Computed values

triclinic CuAgCdGeSe<sub>2</sub>Te<sub>2</sub> (#1)
functional: HSE
calculated bandgap: 0.69 eV

Ru2Co4PtGeSi4 (I4mm)
functional: r²SCAN
magnetization M: 0.29 μB/atom

rock-salt InAs, under an applied pressure of 1 GPa
functional: MS1
volume: 22.6 Å^3/atom
measured: InAs (F-43m) at ambient pressure: volume 27.79 Å³/atom (diffraction)

cubic Cs<sub>2</sub>NaGaBr<sub>6</sub> (#225), keeping the Cs<sub>2</sub>NaInBr<sub>6</sub> lattice
functional: BEEF-vdW
compression modulus: 12 GPa

orthorhombic IrAu<sub>5</sub> (#65)
functional: GGA-PBEsol
calculated bandgap: 0.00 eV

monoclinic LuInCl<sub>6</sub> (#15)
functional: rev-vdW-DF2
remark: doubtful
hole effective mass m<sub>h</sub>* harmonically averaged over directions: 1.397 m₀

cubic Cs<sub>2</sub>LiAlH<sub>6</sub> (#225)
functional: GGA-PBEsol
min. optical phonon freq. at Γ (imag. as negative): 88.85 cm⁻¹
direction-averaged optical dielectric constant: 4.150
absorption edge at α = 10 μm⁻¹: 4.117 eV
589 nm reflectivity: 14.26 %
refractive index n (λ = 589 nm): 2.214
k at 589 nm: 0.000

rhombohedral HgGa<sub>4</sub>As<sub>4</sub>S (#160), biaxial ε<sub>∥</sub> = -1.2%, (10-10) plane
functional: GGA-PBEsol
remark: doubtful: the gap is so narrow that the bands may be inverted
conduction-band effective mass: 0.03 m₀

trigonal ScAgSe<sub>2</sub> (#164), +2.25% biaxial (10-10) strain at constant perpendicular cell length
functional: DFT-LDA
calculated bandgap: 0.64 eV

rhombohedral Mg<sub>2</sub>Zn<sub>2</sub>SSe<sub>3</sub> (#160)
functional: optB88-vdW
calculated bandgap: 1.78 eV

cubic YTiCl<sub>6</sub> (#225)
functional: SCAN+rVV10
electronic density of states near the Fermi level (within about 0.2 eV): 0.750 states/eV per atom
near-E<sub>F</sub> spin polarization: 100 %
maximum site-projected spin moment: 0.874 μB

brownmillerite Sr<sub>2</sub>In<sub>2</sub>O<sub>5</sub>, +1.6% biaxial (100) strain at constant perpendicular cell length
functional: GGA-PBEsol
strain energy E<sub>s</sub>: 5.311 meV per atom
average in-plane stress (σ<sub>xx</sub> + σ<sub>yy</sub>)/2 (tensile > 0): 3.611 GPa

tetragonal Mn<sub>5</sub>Ga<sub>2</sub>Al (#139)
functional: r²SCAN
remark: not the ground state; doubtful: it relaxed to a cell whose proportions differ from the given one's by over 8%; without LO-TO splitting
highest optical phonon frequency at Γ: 288 cm⁻¹

IrNTe (P21/c)
functional: r²SCAN
remark: doubtful: two programs disagree under PBEsol
average nearest-neighbor distance: 2.088 Å

cubic Ni<sub>2</sub>GeS<sub>4</sub> (#227)
functional: PBEsol+DMFT
calculated bandgap: 0.00 eV

monoclinic PtI<sub>2</sub>Br (#15), biaxial ε<sub>∥</sub> = -1%, (001) plane
functional: HSE
a: 7.213 Å
b lattice parameter: 12.03 Å
c: 13.29 Å
mass density: 6.243 g/cm3
average nearest-neighbor distance: 2.539 Å
shortest I nearest-neighbour distance: 2.610 Å

rhombohedral CdCN<sub>2</sub> (#166), biaxial ε<sub>∥</sub> = -0.8%, (0001) plane
functional: r²SCAN
remark: doubtful
hole effective mass m<sub>h</sub>* harmonically averaged over directions: 0.846 m₀

K2AgBr7 (I4/mmm)
functional: DFT-LDA
remark: doubtful: the gap is so narrow that the bands may be crossed or inverted
calculated bandgap: 0.11 eV

trigonal BaTiSe<sub>3</sub> (#156), strained +4.5% in shear between [0001] and [11-20]
functional: GGA-PBEsol
remark: without LO-TO splitting
highest optical phonon frequency at Γ: 295 cm⁻¹

tetragonal Mo<sub>3</sub>V<sub>2</sub> (#123)
functional: SevenNet-l3i5 (machine-learned potential)
isotropic shear modulus μ (Hill approximation): 44.53 GPa
E<sub>VRH</sub>: 126.1 GPa
elastic stiffness constant C<sub>11</sub>: 331.0 GPa
elastic stiffness constant C<sub>12</sub>: 205.9 GPa
elastic stiffness constant C<sub>13</sub>: 214.7 GPa
elastic stiffness constant C<sub>33</sub>: 333.1 GPa

triclinic C<sub>20</sub>H<sub>24</sub>N<sub>4</sub>O<sub>10</sub> (#2)
functional: DFT-LDA
calculated minimum vertical band gap: 1.483 eV

monoclinic Ta<sub>2</sub>Mo<sub>9</sub> (#12), strained +1.5% in shear between [001] and [010]
functional: r²SCAN
calculated bandgap: 0.00 eV

orthorhombic Sr<sub>2</sub>Cr<sub>2</sub>O<sub>5</sub> (#47)
functional: PET-OMat-S (machine-learned potential)
volume: 13.4 Å^3/atom

Pd2AlSn (P21/c), -2.4% uniaxial strain along [001]
functional: GGA-PBEsol
remark: doubtful
strain energy E<sub>s</sub>: 3.058 meV per atom